First-principles data

## CoAl₄ (R3̄m)
r²SCAN results
a-axis length: 2.784 Å
unit-cell edge length c: 32.25 Å
density: 3.842 g/cc
mean distance to the closest neighbouring atom: 2.583 Å

## Hf₃TiCN₃ (P4mm)
r²SCAN results
a-axis length: 3.185 Å
unit-cell edge length c: 8.984 Å
density: 11.61 g/cc
mean distance to the closest neighbouring atom: 2.183 Å

## CoNi₃Ga₄Ge₄ (I4̄2m), [110] axis strained uniaxially by -3.6%
r²SCAN results
a-axis length: 5.557 Å
unit-cell edge length c: 10.98 Å
density: 7.891 g/cc
mean distance to the closest neighbouring atom: 2.428 Å
shortest Ni–X distance (X in the first shell): 2.416 Å
longest Ni–X distance (X = first-shell neighbor): 2.778 Å

## Li₂InAlSeS₃ (P1), -1.6% (001) biaxial strain
HSE06 results
a-axis length: 5.590 Å
b-axis lattice constant: 5.646 Å
unit-cell edge length c: 6.771 Å
density: 3.154 g/cc
mean distance to the closest neighbouring atom: 2.342 Å
shortest Li–X distance (X in the first shell): 2.410 Å

## Ti3Mo2 (I4/mmm)
r²SCAN results
a-axis length: 3.230 Å
unit-cell edge length c: 15.53 Å
density: 6.878 g/cc
mean distance to the closest neighbouring atom: 2.678 Å

## Ge2S3Se (Pm), +2% biaxial strain in the (100) plane
r2SCAN+rVV10 results
a-axis length: 5.888 Å
b-axis lattice constant: 3.532 Å
unit-cell edge length c: 6.102 Å
density: 4.193 g/cc
mean distance to the closest neighbouring atom: 2.446 Å
shortest Ge–X distance (X in the first shell): 2.414 Å

## Ga₃AlPAs₃ (Amm2), +0.75% (001) biaxial strain
HSE06 results
a-axis length: 4.011 Å
b-axis lattice constant: 8.020 Å
unit-cell edge length c: 11.18 Å
density: 4.543 g/cc
mean distance to the closest neighbouring atom: 2.423 Å
shortest Ga–X distance (X in the first shell): 2.399 Å

## YHBrI (P63mc), at 2 GPa
HSE06+D3 results
a-axis length: 3.848 Å
unit-cell edge length c: 14.25 Å
density: 5.394 g/cc
mean distance to the closest neighbouring atom: 2.597 Å
shortest I–X distance (X in the first shell): 3.046 Å
longest I–X distance (X = first-shell neighbor): 3.070 Å

## TiSi3C4 (Amm2)
r²SCAN results
a-axis length: 3.132 Å
b-axis lattice constant: 6.315 Å
unit-cell edge length c: 8.920 Å
density: 3.391 g/cc
mean distance to the closest neighbouring atom: 1.903 Å
shortest Si–X distance (X in the first shell): 1.875 Å

## Ta2AgCl12 (P-1)
r2SCAN+D3(BJ) results
a-axis length: 6.240 Å
b-axis lattice constant: 6.553 Å
unit-cell edge length c: 10.73 Å
density: 3.916 g/cc
mean distance to the closest neighbouring atom: 2.361 Å
mean interatomic distance between tantalum and its 6 nearest neighbouring atoms: 2.366 Å

## Ga₅N₃As₂ (R3m), at p = 2.5 GPa
r²SCAN results
a-axis length: 3.471 Å
unit-cell edge length c: 43.52 Å
density: 5.929 g/cc
mean distance to the closest neighbouring atom: 2.058 Å
shortest Ga–X distance (X in the first shell): 1.922 Å
longest Ga–X distance (X = first-shell neighbor): 2.367 Å

## Mg2Si (Fm-3m)
r²SCAN results
a-axis length: 6.328 Å
density: 2.010 g/cc
mean distance to the closest neighbouring atom: 2.740 Å
shortest Mg–X distance (X in the first shell): 2.740 Å
longest Mg–X distance (X = first-shell neighbor): 2.740 Å
experiment: a = 6.351 Å (CaF2 type, 300 K), density 1.94 g/cm³ (300 K)

## YAlO₃ (yttrium orthoaluminate) (P3m1), -1% (0001) biaxial strain
r²SCAN results
a-axis length: 3.273 Å
unit-cell edge length c: 6.529 Å
density: 4.493 g/cc
mean distance to the closest neighbouring atom: 1.945 Å
shortest Al–X distance (X in the first shell): 1.757 Å
longest Al–X distance (X = first-shell neighbor): 1.909 Å
experiment: YAlO3 (orthorhombic, Pnma): density 5.35 g/cm³ (single crystal, undoped)

## Rb₂Li₂TeSe (Imma), [001] axis strained uniaxially by +2%
r²SCAN results
a-axis length: 6.742 Å
b-axis lattice constant: 6.778 Å
unit-cell edge length c: 15.77 Å
density: 3.606 g/cc
mean distance to the closest neighbouring atom: 3.000 Å
shortest Te–X distance (X in the first shell): 2.900 Å

## MgCd5Te6 (C222)
r²SCAN results
a-axis length: 6.543 Å
b-axis lattice constant: 19.62 Å
unit-cell edge length c: 6.543 Å
density: 5.346 g/cc
mean distance to the closest neighbouring atom: 2.822 Å

## 15R-zinc sulphide, [112̄0] axis strained uniaxially by +2.4%
r²SCAN results
a-axis length: 3.803 Å
unit-cell edge length c: 46.60 Å
density: 4.092 g/cc
mean distance to the closest neighbouring atom: 2.335 Å
shortest S–X distance (X in the first shell): 2.334 Å
longest S–X distance (X = first-shell neighbor): 2.348 Å
experiment: unstrained ZnS (15R, R3m): a = 3.82, c = 46.8 Å (hexagonal axes); unstrained ZnS (phase not stated): density 4.09 g/cm³ (Irtran 2)

## GaSb3Se4Te2 (R3m), +0.8% biaxial strain in the (0001) plane
r2SCAN+rVV10 results
a-axis length: 4.073 Å
unit-cell edge length c: 57.69 Å
density: 6.048 g/cc
mean distance to the closest neighbouring atom: 2.813 Å
shortest Se–X distance (X in the first shell): 2.612 Å
longest Se–X distance (X = first-shell neighbor): 2.802 Å

## Cs2Li4Br5Cl (I-42m), at 1 GPa
HSE06 results
a-axis length: 5.923 Å
unit-cell edge length c: 19.19 Å
density: 3.593 g/cc
mean distance to the closest neighbouring atom: 2.645 Å
shortest Cs–X distance (X in the first shell): 3.613 Å
longest Cs–X distance (X = first-shell neighbor): 3.656 Å

## LaNiC₂ (lanthanum nickel carbide) (Amm2)
r²SCAN results
a-axis length: 4.002 Å
b-axis lattice constant: 4.541 Å
unit-cell edge length c: 6.120 Å
density: 6.618 g/cc
mean distance to the closest neighbouring atom: 1.872 Å
experiment: a = 3.96, b = 4.564, c = 6.203 Å (orthorhombic Amm2, powder XRD, on the paper's own axes)

## V₇Al (Cmmm)
PBEsol results
a-axis length: 5.999 Å
b-axis lattice constant: 8.494 Å
unit-cell edge length c: 4.133 Å
density: 6.050 g/cc
mean distance to the closest neighbouring atom: 2.524 Å

## InGaAl₃As₅ (Imm2)
r²SCAN results
a-axis length: 4.072 Å
b-axis lattice constant: 4.072 Å
unit-cell edge length c: 28.81 Å
density: 4.450 g/cc
mean distance to the closest neighbouring atom: 2.478 Å

## CdTe (cadmium telluride)
r²SCAN results
a-axis length: 6.558 Å
density: 5.652 g/cc
mean distance to the closest neighbouring atom: 2.840 Å
shortest Te–X distance (X in the first shell): 2.840 Å
longest Te–X distance (X = first-shell neighbor): 2.840 Å
experiment: a = 6.48 Å (zincblende, 300 K), density 5.8569 g/cm³ (sphalerite, 298 K, X-ray density)

## Ca₃SiO (Imma), [010] axis strained uniaxially by -2.4%
r²SCAN results
a-axis length: 6.660 Å
b-axis lattice constant: 9.162 Å
unit-cell edge length c: 6.695 Å
density: 2.672 g/cc
mean distance to the closest neighbouring atom: 2.484 Å
shortest Ca–X distance (X in the first shell): 2.305 Å
experiment: Ca3SiO (Imma): a = 6.668, b = 9.43, c = 6.668 Å (single crystal, 295 K, single-crystal XRD, on the paper's own axes)

## AuGaO2 (R-3m), at 5 GPa
HSE06 results
a-axis length: 2.980 Å
unit-cell edge length c: 18.28 Å
density: 10.58 g/cc
mean distance to the closest neighbouring atom: 2.002 Å
shortest O–X distance (X in the first shell): 1.982 Å
longest O–X distance (X = first-shell neighbor): 2.063 Å

## SnSi₂ (Imma), at p = 1 GPa
r²SCAN results
a-axis length: 4.035 Å
b-axis lattice constant: 12.29 Å
unit-cell edge length c: 5.798 Å
density: 4.041 g/cc
mean distance to the closest neighbouring atom: 2.426 Å
shortest Sn–X distance (X in the first shell): 2.585 Å

## NOCl (nitrogen oxychloride) (P2₁/c), at p = 4 GPa
rVV10 results
a-axis length: 5.787 Å
b-axis lattice constant: 5.417 Å
unit-cell edge length c: 7.422 Å
density: 2.314 g/cc
mean distance to the closest neighbouring atom: 1.529 Å
shortest N–X distance (X in the first shell): 1.124 Å

## Sn₂MnTe₄ (C2/m)
r²SCAN results
a-axis length: 15.37 Å
b-axis lattice constant: 4.165 Å
unit-cell edge length c: 7.441 Å
density: 6.171 g/cc
mean distance to the closest neighbouring atom: 2.888 Å
∠(a, c) of the conventional cell: 114.9 degrees

## Fe₂AlSi (P4/mmm)
r²SCAN results
a-axis length: 2.777 Å
unit-cell edge length c: 5.585 Å
density: 6.431 g/cc
mean distance to the closest neighbouring atom: 2.385 Å
shortest Al–X distance (X in the first shell): 2.461 Å
longest Al–X distance (X = first-shell neighbor): 2.793 Å

## ordered Sn₀.₅Ge₀.₅O₂ (I4̄m2)
r²SCAN results
a-axis length: 3.863 Å
unit-cell edge length c: 9.685 Å
density: 5.866 g/cc
mean distance to the closest neighbouring atom: 1.920 Å
shortest Ge–X distance (X in the first shell): 1.864 Å
longest Ge–X distance (X = first-shell neighbor): 1.960 Å

## ScGaO₃ (R32)
r²SCAN results
a-axis length: 5.151 Å
unit-cell edge length c: 13.93 Å
density: 5.065 g/cc
mean distance to the closest neighbouring atom: 1.993 Å

## Rh₂Sb (Fm3̄m)
r²SCAN results
a-axis length: 5.996 Å
density: 10.09 g/cc
mean distance to the closest neighbouring atom: 2.596 Å

## Hf₃STe₃Se₂ (P1)
rVV10 results
a-axis length: 6.721 Å
b-axis lattice constant: 6.721 Å
unit-cell edge length c: 7.553 Å
density: 7.155 g/cc
mean distance to the closest neighbouring atom: 2.708 Å